Computed values

petedunnite (CaZnSi₂O₆) (space group C2/c); G0W0 with spin-orbit coupling; calculated energy gap: 7.35 eV
half-Heusler HfCoBi (space group F-43m); r²SCAN+rVV10; crystal density: 12.89 g cm⁻³; E_compound − E_competing phases: -66 meV/atom; cohesive energy of the solid: 5.08 eV per atom
η-Ti₃Zn₃O(311) surface; DFT (PBEsol); surface energy: 1.99 J m-2
BiInTeO6 (space group P-31c), (2-1-14) surface; DFT (r2SCAN); surface energy: 0.92 J m-2
Ba₇AlTa₁₆O₄₈ (space group P1); DFT (PBEsol); crystal density: 7.09 g cm⁻³; E_compound − E_competing phases: 55 meV/atom
Cs3Zn2F7 (space group I4/mmm); DFT (r2SCAN); calculated energy gap: 5.07 eV
Ce₂NiRh₃ (space group R3̄m); DFT (r2SCAN); V/N: 17.2 A^3/atom
TaNbO₄ (space group P2₁); hybrid DFT (HSE06); formation energy: -2.69 eV per atom
Zr4Ni2N (space group Fd-3m); hybrid DFT (HSE06); calculated energy gap: 0.00 eV
Ti3SnO8 (space group Immm), Sc on Ti's site; r²SCAN, against HSE06's band edges; donor ionisation energy (EC − ED): 3.14 eV; acceptor ionization energy ΔEA from the valence band edge: 0.24 eV; distance of the deepest charge transition level from the closer band edge: 0.24 eV
chalcopyrite ZnGeP2 (space group I-42d), (110) surface; the study of adsorption in HSE06 (starting from r²SCAN+rVV10's structures); hybrid-DFT (HSE06) adsorption energy for *H: -0.29 eV
manganese(IV) oxide (MnO₂) (space group I4/m); r²SCAN+U; maximum on-site magnetic moment: 2.59 μB; saturation magnetization: 0.00 T; E(lowest non-FM order) − E(FM): -21 meV per magnetic atom [lab value: MnO2 (P42/mnm): ordered moment = 2.34 μB (for Mn)]
TlV₃O₈(001) surface (space group P2₁/m); DFT (r2SCAN); surface energy: 0.14 J m-2
Y5AsTe4 (space group R-3m); r²SCAN+rVV10; modulus of elasticity in shear: 34 GPa; Young's modulus: 87 GPa
1T-PtS2 (space group P-3m1); hybrid DFT (HSE06); calculated energy gap: 1.79 eV [lab value: band gap = 0.7 eV (powder, quoted from Hulliger)]
Sc₂Rh₃In (space group P3̄m1); DFT (r2SCAN); formation energy: -0.97 eV per atom
Cu₂HgSnTe₂S₂(100) surface (space group C2); r²SCAN+rVV10; ionization potential (IP): 4.89 eV
CsCl-type PdIn; DFT (PBEsol); magnetization M: 0.00 μB per atom
ErCuW₂O₈ (space group P1̄); DFT (r2SCAN); K0: 103 GPa
LuTiO3Br (space group C2/m); hybrid DFT (HSE06); clamped-ion dielectric permittivity ε(∞): 4.30; wavenumber of the lowest optical phonon at the Γ point: 78 cm^-1; max. Gamma-point phonon frequency (incl. LO/TO splitting): 814 cm^-1
LaAgOSe(102) surface (space group P4/nmm); DFT (r2SCAN); surface energy: 0.63 J m-2
SrGa₂Ge₂O₈ (space group C2/c); hybrid DFT (HSE06); calculated energy gap: 5.18 eV
Ta₂NbS₆ (space group P3̄1m); vdW-DF-cx; crystal density: 6.39 g cm⁻³; E_compound − E_competing phases: 26 meV/atom; total DOS at the Fermi energy: 0.51 per eV per atom
InGa2AlO6 (space group Pna21); hybrid DFT (HSE06); calculated energy gap: 4.22 eV
Y₃C(010) surface (space group Immm); vdW-DF3-opt2; surface energy: 0.96 J m-2
Ta2Te3 (space group C2/m); r²SCAN+D4; modulus of elasticity in shear: 24 GPa; Young's modulus: 60 GPa
Bi2Sn5S8 (space group P-3m1); HSE06+D3; formation energy: -0.42 eV per atom
RbSbClF3 (space group Pbca); G0W0 with spin-orbit coupling; calculated energy gap: 7.34 eV
strontium cyanate (SrC₂O₂N₂) (space group R3c); DFT (r2SCAN); equilibrium crystal shape (ECS) elongation: 1
antiperovskite Ca₃PbO(210) surface; DFT (r2SCAN); surface energy: 1.04 J m-2
Fe4Co5Ge (space group C2/m), (010) surface; DFT (r2SCAN); work function: 4.85 eV
magnesium telluride (MgTe) (space group F4̄3m), (110) surface plane, atoms: as cut, against: water; r²SCAN+rVV10; E_vac − E_VBM (semilocal DFT): 5.26 eV; electron affinity χ from a semilocal functional: 2.18 eV